| crystal | symmetry | case | theory | remark | atomic volume [Å^3/atom] | lab value |
|---|---|---|---|---|---|---|
| trigonal Ta2NbN3 | P3 | - | MACE-MPA-0 (machine-learned potential) | - | 11.3 | - |
| trigonal Cs2TiF6 (caesium hexafluorotitanate) | P-3m1 | - | PET-OMat-S (machine-learned potential) | - | 19.8 | volume 18.59 Å³/atom (295 K, diffraction) |
| hexagonal TaW2MoS8 | P-6m2 | - | PBE+D3(BJ) | - | 17.7 | - |
| tetragonal BaSrTi2O6 (BST 50/50) | P4mm | - | MACE-MPA-0 (machine-learned potential) | - | 12.8 | - |
| orthorhombic Te (tellurium) | Pmc21 | - | PET-MAD-S 1.6 (machine-learned potential) | doubtful | 32.4 | Te (P3121): volume 33.99 Å³/atom (diffraction) |
| Ti2CN | P4/mmm | +1.6% uniaxial strain along [100] | DFT-r2SCAN | - | 9.9 | - |
| orthorhombic Ta2Se5 | Cmmm | - | SevenNet-l3i5 (machine-learned potential) | - | 28.8 | - |
| trigonal InGaAlSb3 | P3m1 | - | RPBE | - | 33.1 | - |